DFT results

- rhombohedral tungsten disulfide, at 6 GPa: GFN1-xTB (tight binding) volume per atom 15.7 Å^3/atom; vs experiment: WS2 (R3m) at ambient pressure: volume = 17.74 Å³/atom (diffraction)
- Ca2AgO6I (space group R3, No. 146), uniaxially strained by +1.5% along [1-100]: DFT-HSE06 calculated direct gap Eg,dir 2.945 eV